DFT results

With r2SCAN+D3(BJ), we obtain for a sheet of Sb3GaSe4Te2 (Cm) (2 layers) a cleavage energy of 0.33 J m-2.
With HSE06@PBE, we obtain for the (11-20) facet of ordered Cd<sub>0.5</sub>Zn<sub>0.5</sub>S (P3m1, No. 156) (5.9 Å film) an ionization potential of 6.84 eV.
With HSE06@PBE, we obtain for ordered Na<sub>0.125</sub>Li<sub>0.875</sub>F (Fm-3m, No. 225) a theoretical electronic band gap of 10.73 eV.
Calculations on the (110) surface of HfBiZn (P4/mmm) (9.1 Å film) with GGA-PBE (remark: doubtful: the cells may differ in a second way, such as a distortion that only some of them made, so their differences needn't come from the stated change) yield a work function φ of 3.90 eV.
Experimentally, AlN (F-43m) has a smallest direct gap of 5.93 eV (film, spectroscopic ellipsometry). Calculations on layered hexagonal AlN (P6<sub>3</sub>/mmc, No. 194) with GGA-PBE yield a theoretical E<sub>g</sub> (direct) of 3.480 eV.
With GGA-PBE, we obtain for the Ti<sub>Nb</sub> defect in TaNbO<sub>5</sub> (tantalum niobium oxide) (Pm, No. 6) (1 in 4) a substitution energy E<sub>sub</sub> of 1.20 eV.
With GGA-PBEsol, we obtain for the (11-20) facet of CdHgSSe (R3m, No. 160) (6.4 Å film) an EA of 4.38 eV.
Calculations on the (11-20) facet of CoNiAsSb (P3m1, No. 156) (5.6 Å film) with GGA-PBEsol yield an average distance from each atom to its closest neighbor of 2.338 Å, an extent of the slab's atomic coordinates along the surface normal of 4.074 Å and a min. internuclear distance of 2.244 Å.
With LDA, we obtain for the Cr<sub>Cu</sub><sup>0</sup> defect in CuCrS<sub>2</sub> (copper chromium sulfide) (R3m, No. 160) (28-atom cell) a total spin moment m<sub>s</sub> of the cell of 24 μB and a maximum spin magnetic moment on a single atom of 3.397 μB.
With GGA-PBE, we obtain for the (110) facet of intermetallic PtCuAl<sub>4</sub> (Cmme, No. 67) (8.9 Å film) a work function φ of 4.48 eV.
Measurements on HfFe2 (Fd-3m) find a = 7.028 Å (C15, 298 K). Calculations on cubic Laves phase HfFe<sub>2</sub> with GGA-PBE yield a lattice parameter a of 6.991 Å.
Calculations on Ga<sub>3</sub>AlB<sub>2</sub>P<sub>6</sub> (Cm, No. 8) with GGA-PBE (remark: doubtful) yield a m<sub>e</sub>* of 0.37 m₀.
Experimentally, PbS0.5Se0.5 (alloy, Fm-3m) has a band gap of 0.33 eV (300 K). Calculations on Pb2SSe (P3m1) with HSE06@PBE yield a theoretical E<sub>g</sub> (direct) of 1.535 eV.
Calculations on Zn substituting for Si (site 4 of 4) in IrPt3Si4 (Pm) (1 in 16) with GGA-PBE yield a lattice parameter a of 5.542 Å, a lattice parameter b of 3.588 Å, a lattice constant c of 6.083 Å, an average bond length at the dopant site (8 nearest neighbors) of 2.650 Å and a ΔV<sub>atom</sub>/V<sub>atom</sub> of 0.185 %.
Calculations on the (110) surface of Ca4ZnO5 (I4/m) (5.3 Å film) with GGA-PBE yield a surface energy γ of 1.10 J m-2.
Calculations on the S<sub>N</sub> defect in TaNbVN<sub>3</sub> (tantalum niobium vanadium nitride) (P-6, No. 174) (5.56% S) with r2SCAN+rVV10 yield a N(E) within ~0.4 eV of E<sub>F</sub> of 0.257 states/eV per atom.
As measured, RuSi (phase not stated) has a formation enthalpy of -84.098 kJ/mol. Calculations on CsCl-type RuSi (Pm-3m, No. 221) with GGA-PBEsol yield an enthalpy of formation of -0.72 eV per atom.
Calculations on SrBiO<sub>2</sub>Br (Cmcm, No. 63) with r²SCAN (remark: doubtful: it includes the strain energy of another functional's geometry) yield an enthalpy of formation of -2.17 eV per atom.
Calculations on a neutral As interstitial in In3AlAs4 (R3m) (32-atom cell) with GGA-PBE yield a theoretical electronic gap between occupied and empty levels of 0.000 eV.
With r²SCAN, we obtain for CoNiSi2 (Pmn21) a N(E) within ~0.4 eV of E<sub>F</sub> of 0.313 states/eV per atom.
Calculations on the (100) surface of ε-Cu3Sn (Pmmn) (4.3 Å film) with GGA-PBE (remark: doubtful) yield a N(E) within ~0.2 eV of E<sub>F</sub> of 0.459 states/eV per atom.
With PW91, we obtain for the (001) facet of intermetallic InBi (P4/nmm, No. 129) (4.9 Å film) (remark: doubtful: it includes the strain energy of another functional's geometry) a surface energy γ of 0.16 J m-2.
Measurements on HgTe (F-43m) find a shear modulus of 14.7 GPa, a Young's modulus of 39.4 GPa (290 K, Hill average from single-crystal stiffnesses), a C11 of 54.8 GPa (zincblende, 290 K), a C12 of 38.1 GPa (zincblende, 290 K), a C44 of 22.2 GPa and a Poisson's ratio of 0.35 (290 K, Hill average from single-crystal stiffnesses). With PET-OMat-S+D3(BJ) (machine-learned potential), we obtain for zinc blende HgTe a shear modulus (VRH average) of 15.99 GPa, a Young's modulus (Voigt–Reuss–Hill average) of 42.47 GPa, an elastic stiffness c11 of 52.90 GPa, an elastic stiffness c12 of 35.25 GPa, an elastic stiffness c44 of 23.80 GPa and a polycrystalline Poisson's ratio ν (Hill average) of 0.328.
Calculations on Ge<sub>2</sub>NPO (Cc, No. 9) with HSE06@PBE yield a theoretical E<sub>g</sub> (direct) of 3.320 eV.
Calculations on the (110) surface of Ta3Ti (Fm-3m) (4.7 Å film) with PET-OMAD-S (machine-learned potential) yield a surface energy γ of 2.32 J m-2.
Calculations on LiGaSe<sub>2</sub> (lithium gallium selenide) (I-42d, No. 122) with MACE-MPA-0 (machine-learned potential) yield an incompressibility of 31 GPa.
With PET-OMAD-S (machine-learned potential), we obtain for Mg<sub>8</sub>Te<sub>3</sub>SSe<sub>4</sub> (R-3m, No. 166) an enthalpy of formation of -1.08 eV per atom.
With GGA-PBEsol, we obtain for the In<sub>Zn</sub> defect (site 1 of 5) in MgZn<sub>5</sub>S<sub>3</sub>Se<sub>3</sub> (P3m1, No. 156) (1 in 15) a lattice parameter a of 3.946 Å, a lattice constant c of 19.48 Å, an average bond length at the dopant site (4 nearest neighbors) of 2.668 Å and a ΔV<sub>atom</sub>/V<sub>atom</sub> of 2.425 %.
With GGA-PBEsol, we obtain for the (100) facet of NbSiAs (P4/nmm, No. 129) (7.0 Å film) a N(E) within ~0.2 eV of E<sub>F</sub> of 0.600 states/eV per atom.
Calculations on the (11-20) facet of KCaCO<sub>3</sub>F (P-6m2, No. 187) (12.9 Å film) with HSE06 yield a theoretical E<sub>g</sub> (direct) of 5.510 eV.
Calculations on SnGe3 (P-4m2) with GGA-PBEsol yield an atomic volume of 26.0 Å^3/atom.
Calculations on In6TeSe2S3 (Cm) with LDA (remark: doubtful: it includes the strain energy of another functional's geometry) yield an E<sub>mix</sub> (ref. In<sub>2</sub>SeS and In<sub>2</sub>TeS, both R3m) of -1.025 meV per atom.